DFT results

LiF (space group Fm-3m); dielectric-dependent hybrid r2SCAN; theoretical band gap: 16.02 eV; vs expt.: band gap = 13.6 eV (NaCl structure)
MgO (space group Fm-3m); HSE06; theoretical band gap: 6.69 eV; vs expt.: band gap = 8.0 eV (NaCl type)
BN (space group F-43m); HSE06; theoretical band gap: 5.79 eV; vs expt.: band gap = 6.2 eV (cubic, indirect)
CaO (space group Fm-3m); HSE06; theoretical band gap: 5.31 eV; vs expt.: CaO (NaCl type, Fm-3m): band gap = 7.0 eV (approximate value)
TiO2 (space group P4_2/mnm); dielectric-dependent hybrid r2SCAN; theoretical band gap: 3.43 eV; vs expt.: band gap = 3.05 eV (rutile)
C (space group Fd-3m); dielectric-dependent hybrid r2SCAN; theoretical band gap: 5.59 eV; vs expt.: band gap = 5.5 eV (diamond)
BP (space group F-43m); HSE06; theoretical band gap: 1.96 eV; vs expt.: band gap = 2.0 eV (adamantine, 300 K)